formula	symmetry	case	functional	remark	result	observed
TaNb3Ni8Cu4	Fmm2	at 10 GPa	DFT (r2SCAN)	-	calculated electronic band gap 0.00 eV	-
CsAuMnTe2	Cmme	spins parallel	hybrid DFT (HSE06)	-	largest local magnetic moment (spin contribution) 4.454 Bohr magnetons	-
CoIr3	Pm-3m, No. 221	-	DFT (PBEsol)	-	K_0 361 GPa	-
ordered Mg0.6Zn0.3Hg0.1S0.2Te0.8	Cm, No. 8	(100) in-plane biaxial strain of -2%	hybrid DFT (HSE06)	-	V/N 29.5 Å^3/atom	-
KNdO2	R-3m, No. 166	(10-10) in-plane biaxial strain of +1.5%	MS-PBEl	-	net magnetic moment μ 0.75 μB per atom	-
ScAgOSe	P4/nmm, No. 129	-	DFT (r2SCAN)	without LO-TO splitting	ω_max(Γ) 525 cm^-1	-
strontium hexaboride (SrB6)	Pm-3m, No. 221	-	hybrid DFT (HSE06)	doubtful	calculated electronic band gap 0.48 eV	band gap 1.15 eV (cubic hexaboride, single crystal, ARPES)
Ti2NbNi3Cu3Al3	Imm2, No. 44	pressure: 5 GPa	r²SCAN+rVV10	-	DOS within ~0.4 eV of E_F 0.340 states/eV per atom	-
C7H5NO5	P-1, No. 2	(100) in-plane biaxial strain of +0.8%	HSE06+D3	-	calculated smallest valence-to-conduction band gap at the same k-point 3.655 eV; hole effective mass m_h* harmonically averaged over directions 2.999 m_0; strain energy 0.022 meV per atom; average in-plane stress (σ_xx + σ_yy)/2 (tensile > 0) 0.146 GPa	-
MnTe2	R-3m	-	DFT (r2SCAN)	doubtful: it includes the strain energy of another functional's geometry	E_f -0.41 eV per atom	MnTe2 (Pa-3): formation enthalpy -30 kcal/mol (298 K)
Ca5CrNi2O8	P4/mmm, No. 123	-	HSEsol	-	largest local magnetic moment (spin contribution) 2.811 Bohr magnetons	-
spinel-type lithium molybdate	-	-	SevenNet-l3i5 (machine-learned potential)	-	K_0 72 GPa	-
USb2	P4/nmm	+1.5% uniaxial strain along [100]	DFT-LDA	-	V/N 25.2 Å^3/atom	unstrained USb2 (P4/nmm): volume 26.59 Å³/atom (diffraction)
Ca2AuO2I	R-3m, No. 166	(10-10) in-plane biaxial strain of +0.75%	DFT-LDA	-	strain energy 0.725 meV per atom; average in-plane stress (σ_xx + σ_yy)/2 (tensile > 0) 0.812 GPa	-
L12 Fe3Pt	Pm-3m, No. 221	up-up-down spin configuration	DFT (PBEsol)	doubtful	DOS within ~0.2 eV of E_F 1.602 states/eV per atom; spin polarization near E_F 36.70 %; energy relative to the FM-initialized state 94.36 meV per Fe atom	-
Ti2Si3	P-4c2	-	PET-OMat-S (machine-learned potential)	-	K_0 110 GPa	-